DFT results

At the PBEsol+U level, orthorhombic CsMnS3Y in Cmcm shows a maximum phonon frequency ω_max at the Gamma point (no NAC) of 331 cm⁻¹, a position of the strongest IR band of 188 cm⁻¹, a fraction of the total IR intensity in the strongest line of 34 %, an integrated intensity of the strongest infrared band of 666 km/mol per formula unit and a total IR intensity per unit volume of 12.09 km/mol per Å³. At the r²SCAN+rVV10 level, BaPr3Cu4 in P-6m2 shows a maximum phonon frequency ω_max at the Gamma point (no NAC) of 207 cm⁻¹, a min. optical phonon freq. of 19 cm⁻¹ and a frequency ω for in-phase motion of barium and its periodic copies of 34 cm⁻¹. According to r²SCAN+rVV10, orthorhombic O3SeSi2 in Ima2 has a maximum phonon frequency ω_max at the Gamma point (no NAC) of 1139 cm⁻¹, a wavenumber of the most intense Raman band in the 120–400 cm⁻¹ region of 287 cm⁻¹, a Raman scattering efficiency of the strongest peak in the 120–400 cm⁻¹ range of 125.6 10⁻⁹ per cm and steradian, an area of the most intense Raman band in the 120–400 cm⁻¹ range as a percentage of the full-spectrum area of 45 % and a total Raman efficiency S_tot in the 120–400 cm⁻¹ window without LO lines of 184.3 10⁻⁹ per cm and steradian. According to r²SCAN+U, hexagonal AlCu3O6Sc2 in P63/mcm has a maximum phonon frequency ω_max at the Gamma point (no NAC) of 761 cm⁻¹, a fraction of the total IR intensity in the strongest line of 47 %, an integrated intensity of the strongest infrared band of 4034 km/mol per formula unit, a total IR intensity per unit volume of 60.82 km/mol per Å³ and a position of the strongest IR band of 358 cm⁻¹. At the r²SCAN level, hexagonal NTh2Y in P63/mmc shows a maximum phonon frequency ω_max at the Gamma point (no NAC) of 306 cm⁻¹, a min. optical phonon freq. of 23 cm⁻¹ and a frequency ω for in-phase motion of yttrium and its periodic copies of 72 cm⁻¹. In the lab, SiO2 (rutile (stishovite), P42/mnm) shows a highest zone-centre phonon of 967 cm⁻¹ (Raman scattering). According to r²SCAN, rhombohedral silicon(IV) oxide in R-3c has a maximum phonon frequency ω_max at the Gamma point (no NAC) of 1190 cm⁻¹, a strength of the most intense infrared absorption line from 770 to 1250 cm⁻¹, normalised to the whole-spectrum total of 26 %, an I_IR of the most intense line in the range 770–1250 cm⁻¹ of 713 km/mol per formula unit, a volume-normalized sum of IR mode intensities from 770 to 1250 cm⁻¹ of 64.01 km/mol per Å³ and a strongest IR peak position (770–1250 cm⁻¹) of 1055 cm⁻¹. According to PBEsol+U, rhombohedral B6Ba2CoO12 in R-3 has a maximum phonon frequency ω_max at the Gamma point (no NAC) of 1509 cm⁻¹, a fraction of the total IR intensity in the strongest line of 41 %, an integrated intensity of the strongest infrared band of 7040 km/mol per formula unit and a total IR intensity per unit volume of 72.76 km/mol per Å³. At the r²SCAN level, hexagonal Hg4NaPd3Tl in P6/mmm shows a maximum phonon frequency ω_max at the Gamma point (no NAC) of 211 cm⁻¹, a min. optical phonon freq. of 36 cm⁻¹ and a frequency ω for in-phase motion of sodium and its periodic copies of 76 cm⁻¹. According to r²SCAN+rVV10, K2Cu2ThS4 in C2/m has a maximum phonon frequency ω_max at the Gamma point (no NAC) of 314 cm⁻¹. Experimentally, ZrSiO4 (I41/amd) has a highest zone-centre phonon of 1008 cm⁻¹ (zircon, tetragonal, Raman spectroscopy). At the r²SCAN level, ZrSiO4 in I41/amd shows a maximum phonon frequency ω_max at the Gamma point (no NAC) of 1011 cm⁻¹, a strength of the most intense infrared absorption line from 770 to 1250 cm⁻¹, normalised to the whole-spectrum total of 40 %, an I_IR of the most intense line in the range 770–1250 cm⁻¹ of 2537 km/mol per formula unit, a volume-normalized sum of IR mode intensities from 770 to 1250 cm⁻¹ of 54.76 km/mol per Å³ and a strongest IR peak position (770–1250 cm⁻¹) of 868 cm⁻¹. At the r²SCAN+U level, cubic Ni13O16Zn3 in Pm-3n shows a maximum phonon frequency ω_max at the Gamma point (no NAC) of 547 cm⁻¹, a fraction of the total IR intensity in the strongest line of 92 %, an integrated intensity of the strongest infrared band of 16668 km/mol per formula unit, a total IR intensity per unit volume of 61.46 km/mol per Å³ and a position of the strongest IR band of 371 cm⁻¹. According to r²SCAN, orthorhombic Al4Li2Ni in Cmcm has a maximum phonon frequency ω_max at the Gamma point (no NAC) of 439 cm⁻¹, a min. optical phonon freq. of 92 cm⁻¹ and a root-mean-square vibrational frequency of 274 cm⁻¹. According to r²SCAN+U, orthorhombic Cu2O3Sr in Cmmm has a maximum phonon frequency ω_max at the Gamma point (no NAC) of 600 cm⁻¹, a fraction of the total IR intensity in the strongest line of 35 %, an integrated intensity of the strongest infrared band of 1137 km/mol per formula unit, a total IR intensity per unit volume of 40.80 km/mol per Å³ and a position of the strongest IR band of 503 cm⁻¹. According to r²SCAN+rVV10, tetragonal KO2Sm in I41/amd has a maximum phonon frequency ω_max at the Gamma point (no NAC) of 444 cm⁻¹. According to r²SCAN, orthorhombic Ca2NO3P in Pnma has a maximum phonon frequency ω_max at the Gamma point (no NAC) of 1137 cm⁻¹. According to r²SCAN, monoclinic CaPr2YZn2 in P21/m has a maximum phonon frequency ω_max at the Gamma point (no NAC) of 178 cm⁻¹, a min. optical phonon freq. of 50 cm⁻¹ and a frequency ω for in-phase motion of calcium and its periodic copies of 154 cm⁻¹. At the r²SCAN level, tetragonal Cu2Hf2Y in I4/mmm shows a maximum phonon frequency ω_max at the Gamma point (no NAC) of 162 cm⁻¹, a min. optical phonon freq. of 74 cm⁻¹ and a frequency ω for in-phase motion of yttrium and its periodic copies of 103 cm⁻¹. According to r²SCAN, tetragonal N20Ti11 in P4/mmm has a maximum phonon frequency ω_max at the Gamma point (no NAC) of 2175 cm⁻¹, a min. optical phonon freq. of 118 cm⁻¹ and a root-mean-square vibrational frequency of 584 cm⁻¹. Experiment gives SiS2 (bulk chain structure of edge-sharing tetrahedra, Ibam) a highest zone-centre phonon of 630 cm⁻¹ (Raman). At the r²SCAN level, tetragonal silicon(IV) sulfide in I-42d shows a maximum phonon frequency ω_max at the Gamma point (no NAC) of 598 cm⁻¹, a wavenumber of the most intense Raman band in the 120–400 cm⁻¹ region of 384 cm⁻¹, a Raman scattering efficiency of the strongest peak in the 120–400 cm⁻¹ range of 155.6 10⁻⁹ per cm and steradian, an area of the most intense Raman band in the 120–400 cm⁻¹ range as a percentage of the full-spectrum area of 33 % and a total Raman efficiency S_tot in the 120–400 cm⁻¹ window without LO lines of 329.4 10⁻⁹ per cm and steradian. At the r²SCAN+U level, rhombohedral CuLuO2 in R-3m shows a maximum phonon frequency ω_max at the Gamma point (no NAC) of 679 cm⁻¹, a fraction of the total IR intensity in the strongest line of 63 %, an integrated intensity of the strongest infrared band of 1301 km/mol per formula unit, a total IR intensity per unit volume of 35.66 km/mol per Å³ and a position of the strongest IR band of 315 cm⁻¹. At the r²SCAN level, orthorhombic B10CoPa2 in Pbam shows a maximum phonon frequency ω_max at the Gamma point (no NAC) of 1265 cm⁻¹, a min. optical phonon freq. of 80 cm⁻¹ and a root-mean-square vibrational frequency of 628 cm⁻¹. At the r²SCAN+U level, hexagonal Co2Cu3GaO6 in P63/mcm shows a maximum phonon frequency ω_max at the Gamma point (no NAC) of 755 cm⁻¹, a fraction of the total IR intensity in the strongest line of 51 %, an integrated intensity of the strongest infrared band of 2365 km/mol per formula unit, a total IR intensity per unit volume of 37.84 km/mol per Å³ and a position of the strongest IR band of 573 cm⁻¹. At the r²SCAN level, SrNi3Sb3 in Pm-3 shows a maximum phonon frequency ω_max at the Gamma point (no NAC) of 283 cm⁻¹, a min. optical phonon freq. of 15 cm⁻¹ and a frequency ω for in-phase motion of strontium and its periodic copies of 54 cm⁻¹. According to r²SCAN+U, orthorhombic nickel(II) selenate in Cmcm has a maximum phonon frequency ω_max at the Gamma point (no NAC) of 939 cm⁻¹, a fraction of the total IR intensity in the strongest line of 29 %, an integrated intensity of the strongest infrared band of 815 km/mol per formula unit, a total IR intensity per unit volume of 40.47 km/mol per Å³ and a position of the strongest IR band of 746 cm⁻¹. According to r²SCAN+rVV10, 2H-LiNbS2 has a maximum phonon frequency ω_max at the Gamma point (no NAC) of 443 cm⁻¹, a position of the strongest IR band of 306 cm⁻¹, a fraction of the total IR intensity in the strongest line of 50 %, an integrated intensity of the strongest infrared band of 612 km/mol per formula unit and a total IR intensity per unit volume of 19.41 km/mol per Å³. At the r²SCAN+rVV10 level, orthorhombic Cl4HgK2 in Pbam shows a maximum phonon frequency ω_max at the Gamma point (no NAC) of 273 cm⁻¹, a wavenumber of the most intense Raman band in the 120–400 cm⁻¹ region of 234 cm⁻¹, a Raman scattering efficiency of the strongest peak in the 120–400 cm⁻¹ range of 312.3 10⁻⁹ per cm and steradian, an area of the most intense Raman band in the 120–400 cm⁻¹ range as a percentage of the full-spectrum area of 40 % and a total Raman efficiency S_tot in the 120–400 cm⁻¹ window without LO lines of 490.2 10⁻⁹ per cm and steradian. At the r²SCAN level, rhombohedral O2SSi in R-3m shows a maximum phonon frequency ω_max at the Gamma point (no NAC) of 1214 cm⁻¹, a wavenumber of the most intense Raman band in the 120–400 cm⁻¹ region of 209 cm⁻¹, a Raman scattering efficiency of the strongest peak in the 120–400 cm⁻¹ range of 263.4 10⁻⁹ per cm and steradian, an area of the most intense Raman band in the 120–400 cm⁻¹ range as a percentage of the full-spectrum area of 41 % and a total Raman efficiency S_tot in the 120–400 cm⁻¹ window without LO lines of 437.7 10⁻⁹ per cm and steradian. At the r²SCAN+rVV10 level, K2ReN3 in Cmcm shows a maximum phonon frequency ω_max at the Gamma point (no NAC) of 1126 cm⁻¹, a wavenumber of the most intense Raman band in the 120–400 cm⁻¹ region of 210 cm⁻¹, a Raman scattering efficiency of the strongest peak in the 120–400 cm⁻¹ range of 3308.9 10⁻⁹ per cm and steradian, an area of the most intense Raman band in the 120–400 cm⁻¹ range as a percentage of the full-spectrum area of 31 % and a total Raman efficiency S_tot in the 120–400 cm⁻¹ window without LO lines of 3574.6 10⁻⁹ per cm and steradian. At the r²SCAN+rVV10 level, orthorhombic selenious anhydride in P212121 shows a maximum phonon frequency ω_max at the Gamma point (no NAC) of 969 cm⁻¹, a wavenumber of the most intense Raman band in the 700–1400 cm⁻¹ region of 891 cm⁻¹, a Raman scattering efficiency of the strongest peak in the 700–1400 cm⁻¹ range of 1186.7 10⁻⁹ per cm and steradian, an area of the most intense Raman band in the 700–1400 cm⁻¹ range as a percentage of the full-spectrum area of 33 % and a total Raman efficiency S_tot in the 700–1400 cm⁻¹ window without LO lines of 1220.1 10⁻⁹ per cm and steradian. In the lab, AgCl (Fm-3m) shows a highest zone-centre phonon of 119 cm⁻¹ (25 K, far-infrared reflection). At the r²SCAN level, hexagonal silver monochloride in P63/mmc shows a maximum phonon frequency ω_max at the Gamma point (no NAC) of 191 cm⁻¹, a fraction of the total IR intensity in the strongest line of 69 %, an integrated intensity of the strongest infrared band of 146 km/mol per formula unit, a total IR intensity per unit volume of 4.96 km/mol per Å³ and a position of the strongest IR band of 119 cm⁻¹. According to r²SCAN, orthorhombic Hg5NaPd3 in Amm2 has a maximum phonon frequency ω_max at the Gamma point (no NAC) of 213 cm⁻¹ and a min. optical phonon freq. of -6 cm⁻¹.